DFT results

Compound & Symmetry & Case & Theory & Remark & IP [eV] & experimental value \\
\hline
ScSb$_{3}$SeTe$_{5}$ & Cm & 2D sheet, 1 layer & DFT (LDA) & doubtful & 4.83 & - \\
HgZnSeTe & P3m1 & (11$\bar{2}$0) surface, 10.8 Å film & DFT (r2SCAN) & - & 5.55 & - \\
gallium selenide (GaSe) & P$\bar{6}$m2 & 2D sheet, 3 layers & HSE06@PBE & - & 5.65 & GaSe (P-6m2): ionisation energy 5.4 eV (ultraviolet photoemission in ultrahigh vacuum) \\
quartz-type germania & - & (0001) surface, 9.5 Å film & HSEsol & - & 9.60 & - \\
HfSSe & C2/m & 2D sheet, 1 layer & PBE+D3(BJ) & - & 5.78 & - \\
cadmium selenide (CdSe) & - & (110)-oriented film, about 9 Å thick, with S for the outermost Se & DFT (LDA) & - & 6.06 & - \\
Zr3S4Se2 & C2/m & sheet, 1 layer & PBE+D3(BJ) & - & 5.93 & - \\
barium zinc fluoride (BaZnF$_{4}$) & Cmc2$_{1}$ & (0 1 0) surface, 21.8 Å film & B3LYP & - & 8.97 & - \\
Au$_{4}$NI & I$\bar{4}$m2 & (1 0 0) surface, 3.6 Å film & DFT-PBEsol & - & 4.52 & - \\
GaAlN2 & P3m1 & (11-20) surface, 7.9 Å film & PBE+D3 & - & 5.68 & - \\
zirconium titanate (ZrTiO$_{4}$) & C2/m & (0 0 1) surface, 7.2 Å film & DFT-PBEsol & - & 6.26 & - \\
MoSeTe & P$\bar{3}$m1 & 2D sheet, 2 layers & DFT-PBEsol & - & 5.53 & - \\
Ga$_{2}$SeS & R3m & 2D sheet, 3 layers & PBE+D3(BJ) & doubtful & 5.14 & - \\
lanthanum copper oxyselenide (LaCuOSe) & P4/nmm & (1 0 0) surface, 4.0 Å film & DFT-PBEsol & - & 4.03 & - \\
SrZnPF & - & (100)-oriented film, about 8 Å thick, with Mg for the outermost Zn & DFT-PBE & - & 3.53 & - \\
tungsten sulfoselenide (WSeS) & C2/m & 2D sheet, 2 layers & PBE+D3(BJ) & - & 5.04 & - \\